Fe3Pt2Co3 in P-4m2, -0.5% biaxial strain in the (001) plane
functional: DFT-PBE
atomic volume: 12.6 A^3/atom

V4Zn5 in I4/mmm, no. 139
functional: MACE-MPA-0 (machine-learned potential)
atomic volume: 13.9 A^3/atom
experiment: volume 14.22 Å³/atom (diffraction)

MgZn2O3 in P63mc, no. 186, +0.8% axial strain in the [1-100] direction
functional: rigid-ion Morse (force field)
atomic volume: 11.8 A^3/atom

alpha-titanium in P63/mmc, no. 194, under 12 GPa pressure
functional: GFN1-xTB (tight binding)
atomic volume: 17.1 A^3/atom
experiment: Ti (P63/mmc) at ambient pressure: volume 17.64 Å³/atom (diffraction)

SnSi3 in P3m1, no. 156, ε_biax = +1.6% in the (0001) plane
functional: DFT-PBE
atomic volume: 24.6 A^3/atom

ScGa2AlO6 in R3, no. 146, +0.5% axial strain in the [11-20] direction
functional: MACE-MPA-0 (machine-learned potential)
atomic volume: 10.1 A^3/atom

CoCdB2 in Amm2
functional: DFT-PBEsol
atomic volume: 10.7 A^3/atom

Ga2Al2SiO8 in C2/m, -0.8% biaxial strain in the (001) plane
functional: PET-MAD-S 1.6 (machine-learned potential)
atomic volume: 9.8 A^3/atom